Calculated properties

[MACE-MPA-0 (machine-learned potential)] KFe2BiAs in I4mm: lowest zone-center optical phonon frequency (negative if imaginary) = 46.85 cm⁻¹
[PBE+U] Mn2SeO5 in C2/m: total magnetic moment per atom = 0.00 μB per atom
[PBEsol] PdPtNi2 in R-3m: DOS near EF (about ±0.2 eV) = 1.609 states/eV per atom, mean Fermi speed = 2.797 10⁵ m/s, DOS spin polarization near EF = -75.08 %, maximum site-projected spin moment = 0.800 μ_B
[PBEsol] BaSrZr2O6 in Pmm2, [100] axis strained uniaxially by -1%: average volume per atom = 14.3 A^3/atom
[r²SCAN] VNO5 in P4/n: maximum site-projected spin moment = 0.000 μ_B
[PBE] ordered Ge0.5Si2.5N4 in Pm: electron band mass = 0.46 m₀
[PBE] NaAlSi2N4 in I-4: reciprocal of the direction-averaged inverse hole effective mass = 2.518 m₀
[PBEsol] ε-CoSi: B0 = 242 GPa; vs expt.: bulk modulus 207 GPa
[SevenNet-0 (machine-learned potential)] Cs2NaAuCl6 in I4/mmm, 3 GPa: average volume per atom = 28.0 A^3/atom
[HSE06@PBE] CdSn2ZnO4 in I4mm: calculated minimum direct energy gap = 1.509 eV
[PBEsol] CdZnO2 in Cm, -3% biaxial strain in the (001) plane, other dimensions held (remark: doubtful: this method may have relaxed the cell to another structure than the given one): strain-induced change in total energy = 16.69 meV/atom, mean in-plane stress σ∥ (positive = tensile) = -4.482 GPa
[PBEsol] CsSnBrI2 perovskite in P4/mmm, (001) plane strained biaxially by -1.5%: mean in-plane stress σ∥ (positive = tensile) = -0.792 GPa
[rev-vdW-DF2] ordered MoSe0.5Te1.5 in P-6m2: cell parameter a = 3.476 Å, unit cell dimension c = 27.61 Å, theoretical density = 7.517 g/cm³, average distance from each atom to its closest neighbor = 2.672 Å, d_min(Mo–first shell) = 2.570 Å, maximum first-shell Mo–neighbour separation r_max = 2.729 Å
[WC] MnNbP2 in P-3m1, at 3 GPa: DOS near EF (about ±0.2 eV) = 0.556 states/eV per atom, mean Fermi speed = 3.164 10⁵ m/s, DOS spin polarization near EF = -10.65 %, maximum site-projected spin moment = 1.981 μ_B
[PBEsol] Li3Hg in Fm-3m, (110) plane strained biaxially by -0.8%: DOS near EF (about ±0.2 eV) = 0.409 states/eV per atom, mean Fermi speed = 8.019 10⁵ m/s, strain-induced change in total energy = 0.414 meV/atom, mean in-plane stress σ∥ (positive = tensile) = -0.454 GPa
[PBE] In2GaAlO6 in R3: average volume per atom = 11.0 A^3/atom
[r²SCAN] Zr2GeO6 in P-3m1: reciprocal of the direction-averaged inverse hole effective mass = 1.105 m₀
[rev-vdW-DF2] WMoSb2I2 in P-6m2: ΔEf = 0.34 eV/atom
[HSE06@PBE] LaYO3 in P-3m1, (0001) plane strained biaxially by -1.6%: calculated band gap = 5.78 eV
[HSE06] MnZnTe2 in P-4m2: calculated band gap = 2.47 eV; vs expt.: MnZnTe2 (alloy, F-43m): optical gap 2.0 eV (UV-vis-NIR absorption edge)
[PBE] YLuO3 in R32, +2% biaxial strain in the (11-20) plane, other dimensions held: calculated minimum direct energy gap = 4.232 eV
[MACE-MPA-0 (machine-learned potential)] Hf3Nb2O10 in I4/mmm: Hill shear modulus = 96.70 GPa, isotropic Young's modulus in the Voigt–Reuss–Hill (VRH) scheme = 259.1 GPa, elastic constant C11 = 403.1 GPa, elastic constant C12 = 292.5 GPa, elastic constant C13 = 123.3 GPa, elastic constant C33 = 542.1 GPa
[TPSS] Mg2GeSiO6 in Cc (remark: doubtful: it includes the strain energy of another functional's geometry): ΔEf = -2.54 eV/atom
[revTPSS] Ru4Ge3C in R3, +0.5% uniaxial strain along [0001]: strain-induced change in total energy = 0.282 meV/atom, uniaxial normal stress (compression negative) = 1.414 GPa